Simulation summary

According to HSEsol, scheelite-type MoO4Sr has a cell parameter a of 5.362 Å and a c of 11.837 Å. Measurements on it find a = 5.39, c = 12.021 Å (diffraction).

At the B3LYP level, Tl2Cd2(SO4)3 [P213] shows a cell parameter a of 10.630 Å. In the lab, it shows a = 10.374 Å (diffraction).

According to r²SCAN, TbPO4 [I41/amd] has an elastic modulus C33 of 380 GPa, an elastic modulus C44 of 74.4 GPa and an elastic modulus C66 of 16.5 GPa.

According to PBE+D3, γ-ClCu (remark: of the electrons alone, at long wavelengths) has an index of refraction (n) of 2.28 and a birefringence magnitude of 0.000. As measured, ClCu (F-43m) has a refractive index of 1.97 (nantokite).

At the GGA-PBE level, OZn (remark: of the electrons alone, at long wavelengths) shows an index of refraction (n) of 2.29 and a birefringence magnitude of 0.0129. When it is measured, the refractive index is 2.029 (wurtzite, 300 K, one of two principal indices) and the size of the birefringence is 0.016 (zincite, at 589 nm, uniaxial positive).

At the revTPSS level, NTb [Fm-3m] shows an elastic modulus C33 of 350 GPa, an elastic modulus C44 of 118 GPa and an elastic modulus C66 of 118 GPa.

According to DD-RSH-CAM with spin-orbit coupling, NaAsS2 [P21/c] (on the r2SCAN structure) has a calculated minimum direct band gap of 2.55 eV. In the lab, it shows a band gap of 2.23 eV.

According to SCAN, monoclinic CrO4Sr has a cell parameter a of 6.702 Å, a b lattice parameter of 7.355 Å, a c of 8.553 Å and an angle β between lattice vectors a and c of 126.59 °. In experiments on CrO4Sr (P21/c), a = 7.065, b = 7.376, c = 6.741 Å (monazite-type, P21/n setting, powder XRD, on the paper's own axes).

At the vdW-DF3-opt2 level, Cs2Hg6S7 [P42nm] shows a cell volume per atom of 27.6 Å3/atom. Experiment gives it a volume of 27.62 Å³/atom (215 K, diffraction).

At the B3LYP level, Bi2Hg3S2Cl8 [C2/m] (on the r2SCAN+rVV10 structure) shows a calculated band gap of 4.36 eV. Experiment gives it a band gap of 3.26 eV (optical measurement).

According to OFR2, PrPt [Pnma] has a cell parameter a of 7.357 Å, a b lattice parameter of 4.564 Å and a c of 5.695 Å.

At the GGA-PBEsol level, chalcopyrite CuGaSe2 [I-42d] shows a calculated minimum direct band gap of 0.11 eV. When it is measured, the band gap is 1.63 eV.

At the AM05 level, Hg2Pt [P4/mmm] shows a cell volume per atom of 21.8 Å3/atom. In the lab, it shows a volume of 21.33 Å³/atom (diffraction).

According to optB86b-vdW, Nb has a magnetic moment of 0.00 μB/atom.

According to LAK, delta-AlHO2 [Pmn21] has a bulk elastic modulus of 156 GPa. Measurements on it find a bulk modulus of 162.9 GPa (single crystal, Brillouin scattering).

According to rVV10, S3Zr [P21/m] (remark: without LO-TO splitting) has a highest-frequency Γ mode without LO–TO splitting of 498 1/cm. As measured, it has a highest zone-centre phonon of 530 cm⁻¹ (ZrSe3 type, Ag mode, S-S pair stretch, Raman).

According to vdW-DF3-opt2, cubic perovskite TlMnCl3 [Pm-3m] has an isotropic shear modulus of 19.2 GPa, an orientation-averaged Young's modulus of 49.6 GPa, a polycrystalline Poisson's ratio ν of 0.292, an elastic modulus C11 of 67.8 GPa, an elastic modulus C12 of 25.7 GPa and an elastic modulus C13 of 25.7 GPa.

At the r²SCAN level, Nd3Ni13B2 [P6/mmm] shows a longitudinal velocity of sound of 5.48 km s⁻¹, a transverse sound velocity vt of 2.94 km s⁻¹ and a θD of 415 K. Measurements on it find a Debye temperature of 285.9 K (calorimetric).

At the PBE0 level, ThOSe [P4/nmm] shows a cell volume per atom of 19.0 Å3/atom. Measurements on it find a volume of 19.10 Å³/atom (diffraction).

At the PBE+U level, double perovskite Cl6Cs2FeNa shows a cell parameter a of 10.540 Å. As measured, Cl6Cs2FeNa (Fm-3m) has a = 10.333 Å (X-ray powder diffraction).

According to revPBE, tetragonal Al3Zr has a cell volume per atom of 17.7 Å3/atom. Experimentally, it has a volume of 17.28 Å³/atom (diffraction).

According to BLYP, alpha-O2Te [P41212] has a high-frequency dielectric constant of 5.13. As measured, O2Te (P41212) has an electronic permittivity of 5.38 (alpha, tetragonal paratellurite, single crystal, along c, 300 K, FT-IR reflectance).

At the AM05 level, Eu3In2P4 [Pnnm] shows an E_f of -0.88 eV per atom.

At the BEEF-vdW, with its ensemble's spread level, Hg2O4S [P2/c] shows an E_f of -0.88 eV per atom. In experiments on it, the formation enthalpy is -740 kJ/mol (298.15 K, CODATA evaluation of measurements).

At the RPBE level, antiferroelectric orthorhombic HfO3Pb (remark: of the electrons alone, at long wavelengths) shows an index of refraction (n) of 2.42 and a birefringence magnitude of 0.0569.

According to PBE0, In2Li2S6Si [Cc] has an E_f of -1.00 eV per atom.

At the PBE+D3 level, perovskite F3KMg shows an isotropic shear modulus of 46.1 GPa, an orientation-averaged Young's modulus of 114 GPa, a polycrystalline Poisson's ratio ν of 0.232, an elastic modulus C11 of 133 GPa, an elastic modulus C12 of 39.4 GPa and an elastic modulus C13 of 39.4 GPa. As measured, it has a shear modulus of 48.86 GPa (perovskite, single crystal, 298 K, Hill average of single-crystal constants, ultrasonic pulse), a Poisson's ratio of 0.233 (perovskite, single crystal, 293 K, Hill average of single-crystal constants, ultrasonic pulse), a C11 of 138.5 GPa (298 K, ultrasonic pulse superposition) and a C12 of 44.1 GPa (298 K, ultrasonic pulse superposition).

According to HSEsol, cubic CoO [Fm-3m] (remark: of the electrons alone, at long wavelengths) has an index of refraction (n) of 2.26 and a birefringence magnitude of 0.000. Measurements on it find a refractive index of 2.33 (B1, at 589 nm).

According to revPBE+D3, inyoite (CaB3O3(OH)5·4H2O) has a cell volume per atom of 8.3 Å3/atom.

At the an optimally tuned hybrid level, CsDyCdSe3 [Cmcm] (on the r2SCAN+rVV10 structure) (remark: 4f levels left out) shows a calculated minimum direct band gap of 3.87 eV. Measurements on it find a band gap of 2.57 eV (single crystal, (010) face).

According to B3LYP, Zr5Sn3 [P63/mcm] has a cell parameter a of 8.579 Å and a c of 5.841 Å. In the lab, Zr5Sn3 (P63/mcm) shows a = 8.461, c = 5.777 Å (hexagonal Mn5Si3-type, powder XRD Rietveld refinement).

According to r2SCAN0, scheelite-type CaMoO4 [I41/a] (on the r2SCAN structure) has a calculated band gap of 5.94 eV. As measured, it has a band gap of 4.5 eV (tetragonal scheelite, single crystal, optical absorption).